1. Rb₃Pb₂PaO₆ (No. 164): r2SCAN with spin–orbit coupling valence spin splitting 0.00 meV, valence spin splitting coefficient α 0.00 eV Å, conduction spin splitting 0.00 meV, conduction spin splitting coefficient α 0.00 eV Å
2. C15H9Br2NO3 (P-1): r2SCAN+rVV10 field gradient Vzz (N) -1.98 ×10²¹ V/m², field gradient's asymmetry (N) 0.51, quadrupole coupling size (N) 0.980 MHz, highest NQR line (N) 0.860 MHz
3. SrCaPd₅As₂ (No. 123): DFT (r2SCAN) states at the Fermi level 0.38 per eV per atom
4. KLiNp2Br8 (P-1): r2SCAN+rVV10 shifted to the HSE06 gap onset of direct absorption at 1 per μm 3.29 eV, computed onset above band gap 0.11 eV, onset of direct absorption at 10 per μm 3.66 eV, direct absorption at 589 nm 0.00 per μm, efficiency of an ideal solar cell 0.5 μm thick by direct absorption 2.2 %
5. Ir₂PtZn₄ (No. 65): DFT (r2SCAN) energy of formation -0.33 eV/atom
6. Ba₂NiOsO₆ (No. 164): hybrid DFT (HSE06) sizes of the largest moments within atomic spheres (Ni) 1.76 μB, sizes of the largest moments within atomic spheres (Os) 0.91 μB, sizes of the largest moments within atomic spheres (O) 0.15 μB; vs measured: ordered moment = 1.47 μB (for Ni, 5 K, neutron powder diffraction), ordered moment = 0.34 μB (for Os, 5 K, neutron powder diffraction)
7. Sc4GaTe3 (P2/c): DFT (r2SCAN) elastic constant (C11) 117 GPa, elastic constant (C12) 35.1 GPa, elastic constant (C13) 45.3 GPa, elastic constant (C22) 112 GPa, elastic constant (C23) 43.2 GPa, elastic constant (C33) 105 GPa
8. NbRu₂Zn (No. 123): DFT (r2SCAN) mean interband ε2 from 800 to 2500 nm 24
9. Pt₇In₃ (No. 12): DFT (r2SCAN) (remark: metallic, and in good metals electrons carry most of the heat) bulk over shear modulus 3.80, longitudinal sound speed 3.99 km/s, transverse sound speed 1.76 km/s, mean sound speed 1.99 km/s, Debye temperature 232 K, minimum lattice thermal conductivity 0.65 W/(m K)
10. NbW₄Mo₅ (No. 123): DFT (r2SCAN) states at the Fermi level per eV per atom of its element (Nb 4d) 0.36, states at the Fermi level per eV per atom of its element (W 5d) 0.29, states at the Fermi level per eV per atom of its element (Mo 4d) 0.58
11. Y4RhGa12 (Im-3m): DFT (r2SCAN) (remark: metallic, and in good metals electrons carry most of the heat) bulk over shear modulus 1.53, longitudinal sound speed 4.93 km/s, transverse sound speed 2.92 km/s, mean sound speed 3.23 km/s, Debye temperature 364 K, minimum lattice thermal conductivity 0.86 W/(m K)
12. PrNi₂In (No. 51): DFT (r2SCAN) resistivity times mean free path along worst axis 21.8 ×10⁻¹⁶ Ω m²
13. C₅H₆N₂OS (No. 14): r2SCAN+rVV10 gap slope with pressure -88.4 meV/GPa, computed gap slope with log volume 1.29 eV, computed least direct gap slope with log volume 0.74 eV, hydrostatic bulk modulus 14.6 GPa
14. Sc₂SbN (No. 129): DFT (r2SCAN) quadrupole coupling size (N) 0.495 MHz, highest NQR line (N) 0.371 MHz
15. TaNbO₅ (No. 62): r2SCAN shifted to the HSE06 gap refractive index at 589 nm (along a) 1.99, refractive index at 589 nm (along b) 2.03, refractive index at 589 nm (along c) 1.99
16. grattarolaite (Fe₃O₃(PO₄)): r2SCAN+U shifted to the HSE06 gap refractive index at 589 nm (across c) 2.02, refractive index at 589 nm (along c) 2.06
17. Zn₈Ga (No. 139): DFT (r2SCAN) electrons per atom (filled shells, Zn 3d) 10, band centre from the Fermi level (filled shells, Zn 3d) -7.89 eV, electrons per atom (filled shells, Ga 4s) 1.7, band centre from the Fermi level (filled shells, Ga 4s) -6.64 eV, electrons per atom (filled shells, Ga 4p) 3.4, band centre from the Fermi level (filled shells, Ga 4p) -4.12 eV
18. TaRhPt₂ (No. 123): DFT (r2SCAN) energy of formation -0.72 eV/atom
19. CaI₂·6H₂O (No. 150): hybrid DFT (HSE06) computed least direct gap 4.34 eV, computed band gap with spin-orbit coupling 4.23 eV, computed least direct gap with spin-orbit coupling 4.23 eV
20. Sc₄In₃Ge (No. 25): DFT (r2SCAN) plasma frequency 3.15 eV, rms Fermi velocity 3.26 ×10⁵ m/s, resistivity times mean free path 16.9 ×10⁻¹⁶ Ω m², lowest plasma frequency 2.52 eV, highest plasma frequency 4.05 eV, resistivity times mean free path along best axis 10.1 ×10⁻¹⁶ Ω m²
21. RbGaSnF₆ (No. 143): DFT (r2SCAN) mean Bader charge (Rb) 0.93 e, mean Bader charge (Ga) 2.17 e, mean Bader charge (Sn) 1.63 e, mean Bader charge (F) -0.79 e
22. HfFeIr (Imma): DFT (r2SCAN) magnetisation 0.65 T, spin polarisation at Fermi level -26 %
23. ScPd₂Ge₃ (No. 139): DFT (r2SCAN) unscreened plasma energy of free electrons 3.63 eV, least unscreened plasma energy over polarisations 1.68 eV, lowest plasmon 15.45 eV, plasmonic quality −ε1/ε2 at 633 nm 0.26, sunlight absorbed by an opaque piece 38 %, daylight through a 10 nm film 19 %
24. La3AlC3 (Pmma): r2SCAN+rVV10 mean Bader charge (La) 1.52 e, mean Bader charge (Al) -0.20 e, mean Bader charge (C) -1.45 e